Simulation summary

We ran r²SCAN on intermetallic FeCo2 (I4/mmm) and found that its net moment is 2.19 μB/atom.
When the lanthanum scandium gallium oxide La2Sc2Ga2O (I4/mmm) (temperature: 300, mass of: La, mass: 87.6) is calculated with Boltzmann equation in r²SCAN, with La's mass set to 87.6, the mean width of the phonons, as a share of their frequency, at 300 K by the Boltzmann equation in r2SCAN, with one element's mass changed is 0.84 %, the share of the lattice thermal conductivity that is tunnelling between modes at 300 K by the Boltzmann equation in r2SCAN, with one element's mass changed is 0.85 %, the share of the heat-carrying phonons' scattering that is by four-phonon collisions at 300 K by the Boltzmann equation in r2SCAN, with one element's mass changed is 6.6 % and the free path beyond which half of the heat is carried at 300 K by the Boltzmann equation in r2SCAN, with one element's mass changed is 52.1 nm.
When zircon-type lanthanum vanadate is calculated with HSEsol, the calculated band gap is 4.65 eV. Measurements on LaVO4 (monoclinic monazite, P21/c) find a band gap of 3.4 eV (powder, 300 K, diffuse reflectance).
When Ti4ON3 (Pm-3m) is calculated with r²SCAN, the volume is 9.5 Å³/atom.
When the barium calcium titanium oxide BaCaTi2O6 (Amm2) is calculated with TASK, the calculated excess of the least direct gap over the band gap in TASK is 0.76 eV.
When B11 ZrAg (P4/nmm) is calculated with GGA-PBEsol, the phonon-limited resistivity at 300 K is 14.5 μΩ cm.
We ran r²SCAN on Mg6Se5S (C2/m) and found that its lattice thermal conductivity along a at 300 K by the Boltzmann equation in r2SCAN is 5.33 W/(m K), its lattice thermal conductivity along b at 300 K by the Boltzmann equation in r2SCAN is 4.13 W/(m K), its lattice thermal conductivity along c at 300 K by the Boltzmann equation in r2SCAN is 5.15 W/(m K), its free path beyond which half of the heat is carried at 300 K by the Boltzmann equation in r2SCAN is 42.1 nm, its mean lattice thermal conductivity with one isotope of each element at 300 K by the Boltzmann equation in r2SCAN is 4.87 W/(m K) and its share of the heat-carrying phonons' scattering that is by four-phonon collisions at 300 K by the Boltzmann equation in r2SCAN is 10.5 %.
When Cu2In2SeS3 (C2) is calculated with r²SCAN with the gap of HSE06, with independent particles, the highest principal refractive index at 1550 nm is 2.83.
We ran linear response in r²SCAN on intermetallic Tm2Ni2Sn (P4/mbm) and found that its electron-phonon coupling λ is 0.40.
We ran r²SCAN on Y2NS (R-3m) and found that its bulk modulus is 126 GPa.
We ran r²SCAN on the strontium platinum phosphide SrPt6P2 (Pa-3) and found that its shear modulus is 53 GPa and its Young's modulus is 144 GPa.
We ran r²SCAN+rVV10 on the praseodymium gallium germanide Pr4GaGe3 (Pmm2) (remark: 4f moments left out; the magnetic order is undecided) and found that its net moment is 0.00 μB/atom.
We ran r²SCAN on Zn3BeSe4 (R3m) and found that its bulk modulus is 68 GPa.
When the cadmium zinc telluride CdZn2Te3 (Cc) is calculated with r²SCAN+rVV10, the lattice thermal conductivity along a at 300 K by the Boltzmann equation in r2SCAN is 6.18 W/(m K), the lattice thermal conductivity along b at 300 K by the Boltzmann equation in r2SCAN is 5.47 W/(m K), the lattice thermal conductivity along c at 300 K by the Boltzmann equation in r2SCAN is 5.96 W/(m K), the free path beyond which half of the heat is carried at 300 K by the Boltzmann equation in r2SCAN is 184.1 nm, the mean lattice thermal conductivity with one isotope of each element at 300 K by the Boltzmann equation in r2SCAN is 5.97 W/(m K) and the share of the heat-carrying phonons' scattering that is by four-phonon collisions at 300 K by the Boltzmann equation in r2SCAN is 17.7 %.
When GaAlSb2 (R3m) is calculated with HSE, the lattice thermal conductivity along a at 300 K by the Boltzmann equation in HSE06 is 44.12 W/(m K), the lattice thermal conductivity along b at 300 K by the Boltzmann equation in HSE06 is 44.12 W/(m K), the lattice thermal conductivity along c at 300 K by the Boltzmann equation in HSE06 is 41.41 W/(m K), the free path beyond which half of the heat is carried at 300 K by the Boltzmann equation in HSE06 is 998.2 nm, the mean lattice thermal conductivity with one isotope of each element at 300 K by the Boltzmann equation in HSE06 is 44.19 W/(m K) and the share of the heat-carrying phonons' scattering that is by four-phonon collisions at 300 K by the Boltzmann equation in HSE06 is 17.0 %.
When KSi2O3N (P6_322) is calculated with r²SCAN, the volume is 13.8 Å³/atom.
We ran r²SCAN on the scandium nitride Sc4N3 (R-3m) and found that its resistivity at 300 K of a square wire 8 nm wide in r2SCAN, with any correction for spin-orbit coupling is 34.8 μΩ cm, its Drude lifetime of the electrons at 300 K in r2SCAN, with any correction for spin-orbit coupling is 25.7 fs, its phonon-limited resistivity at 77 K by Ziman's formula is 0.90 μΩ cm, its plasma energy in r2SCAN, with any correction for spin-orbit coupling is 2.87 eV, its rise of the phonon-limited resistivity with temperature at 300 K in r2SCAN, with any correction for spin-orbit coupling is 0.491 % per K and its ratio of the highest to the lowest resistivity by direction in r2SCAN, with any correction for spin-orbit coupling is 6.18.
When intermetallic Y5Au2(111) (C2/c) is calculated with r²SCAN, the surface energy is 1.17 J/m2.
We ran HSE06 with independent particles, at 589 nm on O3-NaScO2 (wavelength: 589) and found that its refractive index at 589 nm, if that lies below the direct gap, on HSE06's bands is 1.84 and its birefringence at 589 nm, if that lies below the direct gap, on HSE06's bands is 0.102.
We ran Boltzmann equation in r²SCAN+rVV10 on the strontium gallium selenide SrGa4Se7 (Pc) (temperature: 300, grain: 20) and found that its mean lattice thermal conductivity at 300 K by the Boltzmann equation in r2SCAN is 0.62 W/(m K), its lattice thermal conductivity in its worst direction at 300 K by the Boltzmann equation in r2SCAN is 0.50 W/(m K), its ratio of the best direction's lattice thermal conductivity to the worst's at 300 K by the Boltzmann equation in r2SCAN is 1.70, its mean width of the phonons, as a share of their frequency, at 300 K by the Boltzmann equation in r2SCAN is 3.01 %, its share of the lattice thermal conductivity that is tunnelling between modes at 300 K by the Boltzmann equation in r2SCAN is 28.05 % and its mean lattice thermal conductivity in r2SCAN with dispersion forces at 300 K in grains of 20 nm is 0.429 W/(m K).
When CoNi4Be (P4/mmm) is calculated with OFR2 (remark: the magnetic order is undecided), the largest atomic moment is 1.83 μB, the magnetisation is 0.00 T, the size of the spin polarisation at Fermi level is 0.00 % and the lead of parallel spins over the best other order is -3 meV per magnetic atom.
We ran r²SCAN on intermetallic ZrNb2Pd9(001) (I4/mmm) and found that its surface energy is 1.98 J/m2.
When ordered HgSe0.5S0.5 (P-4m2) is calculated with DFT-LDA, the volume is 26.1 Å³/atom.
When Cu2SBr (I-42d) is calculated with HSE, the calculated band gap is 0.00 eV.